[GW (G₀W₀@r²SCAN)] chalcopyrite InGaP2 (I-42d): calculated least direct gap = 2.01 eV, quasiparticle weight at valence top = 0.77, quasiparticle weight at conduction bottom = 0.78, calculated band gap with spin-orbit coupling = 1.99 eV, calculated least direct gap with spin-orbit coupling = 1.99 eV [experiment: Ga0.5In0.5P (alloy, F-43m): band gap 1.9 eV (298 K, direct, random alloy (disordered Ga/In)); InGaP2 (alloy, F-43m): band gap 1.9 eV (295 K)]
[r2SCAN meta-GGA] Ti3GaN (P4/mbm): wavelength (dip in reflectance) = 390 nm, reflectance (dip in reflectance) = 43 %
[HSE06 hybrid DFT] Ca2CrZrO6 (P2_1/c): calculated band gap = 2.31 eV
[r²SCAN+rVV10] ReSe2Cl12 (Fdd2): nearest neighbours (Se–Cl) = 2.18 Å, nearest neighbours (Re–Cl) = 2.35 Å
[r2SCAN meta-GGA] V2MnRh3 (Cmmm): nearest neighbours (V–Rh) = 2.62 Å, nearest neighbours (Mn–Rh) = 2.64 Å
[r2SCAN meta-GGA] Ca3Nb4O12F2 (R-3m): electron density of states mass = 1.3 m_e, effective density of conduction states at 300 K = 3.5e+19 per cm³, distance to the next conduction band = 0.00 eV, hole mass = 2.4 m_e, hole density of states mass = 7.7 m_e, effective density of valence states at 300 K = 5.4e+20 per cm³
[r2SCAN meta-GGA] Sr3La4O9 (R3): mean Bader basin volume (Sr) = 18.8 Å³, mean Bader basin volume (La) = 19.7 Å³, mean Bader basin volume (O) = 18.1 Å³
[r²SCAN + SOC] BaY2Mo4O16 (C2/c): r2SCAN gap with the coupling = 3.67 eV